Compound & Symmetry & Case & expt. & Functional & Remark & Result \\
\hline
CdO & Fm-3m & (110) surface, 6.8 Å film & CdO (Fm-3m): mean surface energy = 0.5 J/m² (rough surface enthalpy from heat of dissolution of powder, heat of solution calorimetry) & DFT (PBEsol) & doubtful: it includes the strain energy of another functional's geometry & surface energy σ 1.31 J m⁻² \\
WMoSe3Te & P3m1 & neutral W vacancy, 24-atom cell & - & DFT-LDA & - & calculated E_LUMO − E_HOMO 0.000 eV \\
GaSc₃O₆ & R3̄, #148 & substitutional Pb on the Sc site (site 1 of 2), 1 in every 12 substituted & - & PET-OMat-S (machine-learned potential) & - & ΔE_sub 7.57 eV \\
Ca₃GeS & Imma, #74 & - & - & MACE-MPA-0 (machine-learned potential) & - & compression modulus 32 GPa \\
Li₆VCl₈ Suzuki phase & - & neutral Cl vacancy (6-fold site), 30-atom host supercell, chemical potentials taken from the elemental phases & - & DFT-LDA & - & E_form 5.00 eV \\
CdZn₂S₃ & R3, #146 & neutral Cd vacancy (site 1 of 2), 24 atoms/cell & - & DFT (PBE) & doubtful: the moment doesn't fit the electron count, so bands are partly filled on this k-mesh & cell spin magnetic moment 1.486 μB; maximum spin magnetic moment on a single atom 0.168 μB \\
Pd & Fm-3m & - & - & revTPSS & doubtful & N(E) within ~0.4 eV of EF 1.594 states/eV per atom \\
Al₂SeS & P6̄m2, #187 & substitutional Sn on the Al site (next to 1 Al and 3 S), 1 in every 16 substituted & - & PBE+D3(BJ) & - & unit-cell edge length a 3.648 Å; c-axis length 15.97 Å; ⟨dNN⟩ (dopant site, 4-fold coordination) 2.582 Å; per-atom volume change ΔV/V0 0.511 % \\
La6In2CO & P4/mmm & Cl substituting for O, 1 in 4 & - & r2SCAN meta-GGA & - & N(E) within ~0.4 eV of EF 0.570 states/eV per atom \\
NbAsP & C2/m, #12 & (100) slab, d_slab = 4.0 Å & - & DFT (PBEsol) & - & E_vac − EF 4.14 eV \\
3C-SiC & F-43m & (110) surface, 9.3 Å film, hydrogen-capped & bulk SiC (cubic, F-43m): smallest direct gap = 6.0 eV (300 K) & DFT (PBE) & - & calculated direct gap Eg,dir 2.037 eV \\
half-Heusler YPtSb & - & substitutional vanadium on the Y site, 25% V doping & - & DFT (PBE) & - & cell spin magnetic moment 1.969 μB; maximum spin magnetic moment on a single atom 1.955 μB \\
CsLaCdN₂ & Cmc2₁, #36 & (100) slab, d_slab = 7.4 Å & - & DFT (PBEsol) & - & surface energy σ 0.71 J m⁻² \\
PtNiAl₃ & P3m1, #156 & (112̄0) slab, d_slab = 8.3 Å & - & DFT (PBE) & - & N(E) within ~0.2 eV of EF 0.351 states/eV per atom \\
Ge₂SSe & Pmc2₁, #26 & two-dimensional (2D) nanosheet, layer count 1 & - & DFT (PBEsol) & - & directionally averaged hole effective mass (harmonic mean) 0.293 m0 \\
B2NP & P3m1 & - & - & DFT (PBE) & - & unit-cell edge length a 2.897 Å; c-axis length 4.871 Å \\
Ge₅SiN₈ & F4̄3m, #216 & substitutional Al on the Ge site (4-fold site), 1 in every 10 substituted & - & DFT (PBEsol) & - & unit-cell edge length a 8.159 Å; ⟨dNN⟩ (dopant site, 4-fold coordination) 1.890 Å; per-atom volume change ΔV/V0 0.287 % \\
W₂Ag & P3̄m1, #164 & - & - & DFT (PBE) & - & unit-cell edge length a 4.629 Å; c-axis length 2.666 Å; calculated density 15.96 g cm⁻³; mean nearest-neighbour (NN) spacing 2.666 Å; minimum nearest-neighbour distance 2.666 Å \\
AgInI4 & P2/m & neutral H interstitial, 24-atom cell & - & PBE+D3(BJ) & - & largest displacement magnitude among host-lattice atoms 0.550 Å \\
In₅Al₃As₂Sb₆ & Pm, #6 & - & - & PET-OMat-S (machine-learned potential) & - & elastic-constant Debye temperature TD 223.7 K \\
Sc₅AlN₆ & C2/m, #12 & (100) slab, d_slab = 13.4 Å & - & DFT-LDA & - & ionization energy 3.76 eV \\
InGa3Se2S2 & P3m1 & neutral S-on-In antisite, 32-atom cell, from the pure elements & - & PET-OMat-S+D3(BJ) (machine-learned potential) & - & E_form 2.09 eV \\
La₃Si₃Sb & P6̄m2, #187 & neutral C interstitial, 28-atom host supercell, chemical potentials taken from the elemental phases & - & PET-OMat-S (machine-learned potential) & - & E_form 1.03 eV \\
Cd3Zn2S2Se3 & Cm & (010) surface, 8.3 Å film & - & DFT (PBE) & - & surface energy σ 0.29 J m⁻² \\
Al3In3WO12 & R3 & - & - & DFT (PBEsol) & - & heat of formation -2.25 eV atom⁻¹ \\
baddeleyite-type HfO₂ & - & - & a = 5.116, b = 5.172, c = 5.295 Å (on the paper's own axes) & DFT (PBE) & - & unit-cell edge length a 5.164 Å; b 5.208 Å; c-axis length 5.346 Å \\
NbW3Se8 & Pmm2 & neutral Se vacancy (site 4 of 4), 24-atom cell & - & r2SCAN+D3(BJ) & - & mean outward displacement of first-shell atoms from the defect site -0.120 Å; largest displacement magnitude among host-lattice atoms 0.155 Å \\
SnSi₃C₂Ge₂ & Pm, #6 & substitutional P on the C site (next to 3 Si and 1 Sn), 12.5% P doping & - & DFT (PBEsol) & - & unit-cell edge length a 5.095 Å; b 3.679 Å; c-axis length 7.267 Å; ⟨dNN⟩ (dopant site, 4-fold coordination) 2.381 Å; per-atom volume change ΔV/V0 3.439 % \\
GeSi₅ & P3m1, #156 & substitutional As on the Ge site (site 2 of 2), 1 in every 6 substituted & - & DFT (PBE) & - & unit-cell edge length a 3.887 Å; c-axis length 19.18 Å; ⟨dNN⟩ (dopant site, 4-fold coordination) 2.442 Å; per-atom volume change ΔV/V0 0.262 % \\
bct In & - & (001) slab, d_slab = 11.6 Å & - & DFT (PBE) & - & mean nearest-neighbour (NN) spacing 3.392 Å; extent of the slab's atomic coordinates along the surface normal 9.460 Å \\
Rb₂PdCl₄ & P4/mmm, #123 & - & - & PET-MAD-S 1.6 (machine-learned potential) & - & average volume per atom 32.4 Å³/atom \\
NiSi & Pmmn, #59 & (001) slab, d_slab = 18.7 Å & - & DFT (PBEsol) & - & N(E) within ~0.2 eV of EF 0.363 states/eV per atom \\